At the rVV10 level, CdPSeS2 (space group C2/m) shows a volume of 24.1 Å³ per atom.

According to TM, VWMoSi6 (space group Fmm2) has a volume of 13.0 Å³ per atom.

In experiments on unstrained TaPt2 (Cmcm), the volume is 15.90 Å³/atom (diffraction). According to r²SCAN, TaPt2 (space group Cmcm) (-0.75% uniaxial strain along [100]) has a volume of 16.1 Å³ per atom.

According to PET-MAD-S 1.6+D3(BJ) (machine-learned potential), AlNH2 (space group Cm) has a volume of 10.0 Å³ per atom.

According to MACE-MPA-0 (machine-learned potential), OsAgO4 (space group I-4) (remark: doubtful: it relaxed to a cell whose proportions differ from the given one's by over 8%) has a volume of 23.5 Å³ per atom.

At the r2SCAN+SOC level, Ba10InGa (space group I4/mmm) shows a volume of 56.1 Å³ per atom.

Measurements on unstrained BN (F-43m) find a volume of 5.91 Å³/atom (diffraction). According to r2SCAN+D3(BJ), BN (space group F-43m) (uniaxially strained by +1% along [001]) has a volume of 5.9 Å³ per atom.

At the r²SCAN level, BaPbLu4O8 (space group Amm2) shows a volume of 14.7 Å³ per atom.

In experiments on HfO2 (P21/c), the volume is 11.53 Å³/atom (diffraction). At the PET-OMat-S (machine-learned potential) level, o-HfO2 (space group Pca21) shows a volume of 11.2 Å³ per atom.

As measured, Ca2P2O7 (P41) has a volume of 12.27 Å³/atom (diffraction). According to MACE-MPA-0+D3(BJ) (machine-learned potential), Ca2P2O7 (space group C2/m) has a volume of 13.1 Å³ per atom.

According to PET-OMAD-S (machine-learned potential), CsAuCdSe2 (space group Cmme) (-1.5% biaxial strain in the (001) plane) has a volume of 29.4 Å³ per atom.

At the vdW-DF-C09 level, Mg2NiPd (space group Fm-3m) shows a volume of 14.8 Å³ per atom.

At the HSE level, Zr2InN (space group R-3m) shows a volume of 17.3 Å³ per atom.

According to SCAN+rVV10, LaSc3S4 (space group Pm-3m) has a volume of 19.9 Å³ per atom.

At the r2SCAN+SOC level, ZnSnBi2 (space group I-42d) (uniaxially strained by -0.75% along [001]) shows a volume of 35.0 Å³ per atom.

According to GGA-PBEsol, CaLaPdCu (space group Amm2) has a volume of 23.6 Å³ per atom.

At the GGA-PBEsol level, Mo5Pt (space group Cmmm) shows a volume of 15.3 Å³ per atom.

According to PET-OMAD-S (machine-learned potential), SbTeS (space group C2/m) (remark: doubtful: it relaxed to a cell whose proportions differ from the given one's by over 8%) has a volume of 27.3 Å³ per atom.

According to HSE, Ag2Cu2TiTe4 (space group I-42m) has a volume of 27.1 Å³ per atom.

At the PET-MAD-S 1.6 (machine-learned potential) level, Ga5As3Sb2 (space group Imm2) shows a volume of 25.1 Å³ per atom.

At the PET-OMat-S (machine-learned potential) level, Ta2NbRuN4 (space group Pmm2) shows a volume of 10.8 Å³ per atom.

At the r2SCAN+D3(BJ)-ATM level, In6N3PAs2 (space group P31m) (P = 4 GPa) shows a volume of 20.0 Å³ per atom.

At the GGA-PBEsol level, RbCu3TeSe (space group P3m1) shows a volume of 28.4 Å³ per atom.

As measured, SrAuSb (P63/mmc) has a volume of 27.40 Å³/atom (diffraction). At the r²SCAN level, SrAuSb (space group P-6m2) shows a volume of 28.7 Å³ per atom.

According to PET-MAD-S 1.6 (machine-learned potential), MgCd2WN4 (space group I-42m) has a volume of 14.5 Å³ per atom.

According to GFN1-xTB (tight binding), B5PAs3Sb (space group R3m) has a volume of 13.5 Å³ per atom.

In the lab, unstrained SiC (6-layer polytype, P63mc) shows a volume of 10.36 Å³/atom (diffraction). According to r²SCAN, 6H-SiC (space group P63mc) ((10-10) plane strained biaxially by +1%) has a volume of 10.5 Å³ per atom.

According to LDA, Y3AsTe2 (space group P-3m1) (+0.75% biaxial strain in the (0001) plane) has a volume of 26.1 Å³ per atom.

As measured, CaSc2O4 (Pnma) has a volume of 12.20 Å³/atom (diffraction). At the r²SCAN level, CaSc2O4 (space group Cmcm) shows a volume of 11.8 Å³ per atom.

At the r²SCAN level, MgHgZnSe3 (space group P3m1) shows a volume of 26.1 Å³ per atom.

According to r2SCAN+rVV10, YScIn2N4 (space group C2/m) ((001) plane strained biaxially by +2.4%) has a volume of 13.1 Å³ per atom.

According to MACE-MPA-0 (machine-learned potential), Al3B2N4Sb (space group R3m) has a volume of 11.2 Å³ per atom.